First-principles data

| Crystal | Space group | Case | Method | Result | experimental value |
|---|---|---|---|---|---|
| Ti3W2MoB4 | Amm2 | - | r2SCAN | free-carrier plasma energy without interband screening 3.92 eV; smallest principal value of unscreened ħω_p 3.07 eV; energy of the lowest-lying plasmon 23.09 eV; αs (opaque sample) 44 %; VLT (10 nm film) 18 %; hyperbolic bandwidth 0.00 eV | - |
| Sr3Al2O5Cl2 | P212121 | - | HSE06 | calculated minimum direct band gap 5.87 eV; calculated band gap in the presence of spin-orbit coupling 5.87 eV | - |
| Pd5Sb | Cmmm | - | r2SCAN | 400–700 nm absorption cross section per volume of a sphere in water in the small-particle limit 17 μm²/μm³; 700–1350 nm absorption cross section per volume of a sphere in water in the small-particle limit 4.2 μm²/μm³ | - |
| Pt2Bi3Sb | P21 | - | r²SCAN+rVV10 | electronic density of states N(EF) with SO coupling 0.17 per eV per atom | - |
| Cs2KTlF6 | C2/m | - | r2SCAN | effective hole mass along a direction tilted 11° from the c axis 4.1 m_e; effective mass of holes in the b direction 4.2 m_e; valence-band hole effective mass at an angle of 11° to the reciprocal axis a* 4.3 m_e | - |
| Ga3Ge | Pm-3m | - | r2SCAN | free-carrier plasma energy without interband screening 12.13 eV; energy of the lowest-lying plasmon 14.23 eV; plasmonic FOM (−Re ε/Im ε) at 633 nm 2.8; αs (opaque sample) 8 %; VLT (10 nm film) 8 %; average interband dielectric loss factor ε″ over the 800–2500 nm band 58 | - |
| Ca4AuBi | P21/m | - | r2SCAN | lightness in the CIE L*a*b* color space 70; CIELAB a* 4; b* (CIELAB color) -1; CIE 1976 a,b chroma 5 | - |
| AlPO4 | C2 | - | r2SCAN | elastic modulus c11 20.0 GPa; elastic modulus c12 5.7 GPa; elastic modulus c13 4.6 GPa; elastic modulus c22 45.4 GPa; elastic modulus c23 -5.6 GPa; elastic modulus c33 32.1 GPa | - |
| Tl4Mo5O17 | P-1 | - | r2SCAN | shortest Mo–O bond length 1.71 Å; shortest Tl–O bond length 2.64 Å | - |
| C8H8ClN3S | P-1 | - | r²SCAN+rVV10 | shear modulus 6.8 GPa; modulus of elasticity in tension 17.7 GPa; Poisson's ratio 0.30; density 1.57 g/cm3; bulk modulus of elasticity 12.0 GPa; universal anisotropic index 8.8 | - |
| Re2O5(SO4)2 | Pbcm | - | r²SCAN+rVV10 | mh* along c 7.9 m_e | - |
| Y5Hf3N8 | R-3m | - | r2SCAN | real part of the dielectric function at 633 nm -2.2; ε2 at 633 nm 0.73 | - |
| Zr4Co3Rh | Pm | - | r2SCAN | Rh local moment -0.07 Bohr magnetons | - |
| Sc2Ni15Cu2 | R-3m | - | r2SCAN | shortest Ni–Ni distance 2.34 Å; shortest Cu–Cu distance 2.37 Å; shortest Sc–Ni bond length 2.83 Å | - |
| Ba3(BO3)P | P63/mmc | - | r²SCAN shifted to the HSE06 gap | calculated absorption onset relative to the band gap 0.37 eV; energy at which direct absorption first reaches 10 per micrometre 3.06 eV; direct optical absorption coefficient α at λ = 589 nm 0.00 per μm; ideal solar cell efficiency for a 0.5 μm thick absorber with direct absorption only 8.9 % | - |
| Sc2Co | I4/mmm | - | r2SCAN | ΔEf -0.2 eV per atom | Sc2Co (I4/mcm): formation enthalpy -80.2 kJ/mol (give or take 0.02, by direct synthesis calorimetry) |
| Gd3CuSnS7 | P63 | - | r2SCAN | electron effective mass mn* (density of states) 1.7 m_e; effective density of states in the conduction band at 300 K 5.4e+19 cm⁻³; spacing of the two lowest conduction bands in the spin channel of the CBM 0.09 eV; separation between the spin-up and spin-down conduction band minima 0.02 eV; hole effective mass 1.4 m_e; density of states effective mass of holes 1.5 m_e | - |
| Ti3RhSi3 | Cmcm | - | r2SCAN | avg. Bader vol. (Ti) 10.7 Å^3; avg. Bader vol. (Rh) 19.9 Å^3; avg. Bader vol. (Si) 17.1 Å^3 | - |
| Sr2RhCu3As4 | P-4m2 | - | r2SCAN | electronic density of states at the Fermi level N(EF) 0.37 per eV per atom | - |
| Na3Rh(NO2)6 | R-3m | - | HSE06 | calculated energy gap 4.4 eV | - |
| Hf2Ir | I4/mcm | - | r2SCAN | product of resistivity and electron mean free path along the least favourable axis 17.3 ×10⁻¹⁶ Ω m² | - |
| ScNiAl4 | Cmcm | - | r2SCAN | modulus of the nickel nuclear quadrupole coupling e²Qq/h 8.40 MHz; highest ν_NQR(Ni) 4.76 MHz | - |
| Sc2TiNi3 | Immm | - | r2SCAN | free-carrier plasma energy without interband screening 3.68 eV; smallest principal value of unscreened ħω_p 1.98 eV; energy of the lowest-lying plasmon 13.75 eV; αs (opaque sample) 43 %; VLT (10 nm film) 28 %; hyperbolic bandwidth 0.00 eV | - |
| Y2Ni6SiB | R-3m | - | r2SCAN | avg. Bader vol. (Y) 14.8 Å^3; avg. Bader vol. (Ni) 14.3 Å^3; avg. Bader vol. (Si) 14.9 Å^3; avg. Bader vol. (B) 7.6 Å^3 | - |
| Pd6AgSb | P4/mmm | - | r2SCAN | free-carrier plasma frequency 4.34 eV; RMS Fermi velocity 3.94 ×10⁵ m/s; bulk resistivity × electron mean free path 12.1 ×10⁻¹⁶ Ω m²; minimum plasma frequency 4.29 eV; maximum plasma frequency 4.44 eV; ρ0λ along the best axis 12.0 ×10⁻¹⁶ Ω m² | - |
| Rh3Zn2 | P4/mmm | - | r2SCAN | elastic modulus c11 283 GPa; elastic modulus c12 163 GPa; elastic modulus c13 186 GPa; elastic modulus c33 253 GPa; elastic modulus c44 137 GPa; elastic modulus c66 113 GPa | - |
| Hf4BN3 | Pm-3m | - | r2SCAN | absorptive part of the interband relative permittivity at 0.5 eV 44; absorptive part of the interband relative permittivity at 0.75 eV 47; absorptive part of the interband relative permittivity at 1 eV 28; absorptive part of the interband relative permittivity at 1.25 eV 9.3; absorptive part of the interband relative permittivity at 1.5 eV 6.5; absorptive part of the interband relative permittivity at 2 eV 11 | - |
| Cu5AuZn4 | P4/mmm | 197Au Mössbauer spectrum | r2SCAN | quadrupolar splitting for Au 0.00 mm/s | - |
| Rb2NaCrCl6 | Fm-3m | - | r²SCAN+U+rVV10 | average Bader charge of Rb 0.88 e; average Bader charge of Na 0.88 e; average Bader charge of Cr 1.68 e; average Bader charge of Cl -0.72 e | - |
| C5H5Br5 | P21/c | - | r²SCAN+rVV10 | electron effective mass mn* (density of states) 6.7 m_e; effective density of states in the conduction band at 300 K 4.3e+20 cm⁻³; energy separation to the next conduction band 0.00 eV; hole effective mass 5.5 m_e; density of states effective mass of holes 7.0 m_e; effective density of states in the valence band at 300 K 4.7e+20 cm⁻³ | - |
| CsScIn2I6 | R3 | - | r²SCAN+rVV10 | ΔEf -1.1 eV per atom | - |
| YScCo2Al | Imm2 | - | r2SCAN | volume 17 Å3/atom | - |